{"compound": "YPt3Al2", "space_group": "Imma, #74", "method": "r2SCAN meta-GGA", "E_f [eV/atom]": -1.18}
{"compound": "Ti3GaN", "space_group": "Pm-3m, #221", "method": "r2SCAN meta-GGA", "E_f [eV/atom]": -1.06}
{"compound": "LaRuGa3", "space_group": "Pm-3m", "method": "r2SCAN+rVV10", "E_f [eV/atom]": -0.57}
{"compound": "LaBi", "space_group": "Fm-3m", "method": "r2SCAN+rVV10", "E_f [eV/atom]": -1.30, "measured": "formation enthalpy = -1.15 eV/atom (NaCl type)"}
{"compound": "Ba3Sn5", "space_group": "Cmcm, #63", "method": "r2SCAN meta-GGA", "E_f [eV/atom]": -0.72}
{"compound": "Hf8F", "space_group": "P-3m1, #164", "system": "ISPIN = 1", "method": "r2SCAN meta-GGA", "E_f [eV/atom]": -0.45}
{"compound": "SrSmGa3O7", "space_group": "Cmm2, #35", "method": "HSE06 hybrid DFT", "E_f [eV/atom]": -2.53}
{"compound": "Mo4Al", "space_group": "I4/m, #87", "method": "r2SCAN meta-GGA", "E_f [eV/atom]": -0.12}
{"compound": "Nb3Si2", "space_group": "P4/mbm, #127", "method": "r2SCAN meta-GGA", "E_f [eV/atom]": -0.70}
{"compound": "Ce7Ti4O6Se12", "space_group": "Cm, #8", "method": "r2SCAN meta-GGA", "E_f [eV/atom]": -2.47}
{"compound": "roquesite (copper indium sulfide)", "method": "r2SCAN meta-GGA", "E_f [eV/atom]": -0.64, "measured": "formation enthalpy = -222 kJ/mol (give or take 0.034, from 902 to 1,110 K, by Knudsen-cell mass spectrometry)"}
{"compound": "anti-Ruddlesden–Popper Ba4As2O", "method": "r2SCAN+rVV10", "E_f [eV/atom]": -1.80}
{"compound": "SmCu3Fe4O12", "space_group": "Im-3, #204", "method": "r2SCAN meta-GGA", "E_f [eV/atom]": -1.59}
{"compound": "Zr3Ti2Si3", "space_group": "P63/mcm, #193", "method": "r2SCAN meta-GGA", "E_f [eV/atom]": -0.89}
{"compound": "HoGaO3", "space_group": "Pnma", "method": "r2SCAN meta-GGA", "E_f [eV/atom]": -3.02}
{"compound": "Cs2Li2ZrS4", "space_group": "C222", "method": "r2SCAN+rVV10", "E_f [eV/atom]": -1.64}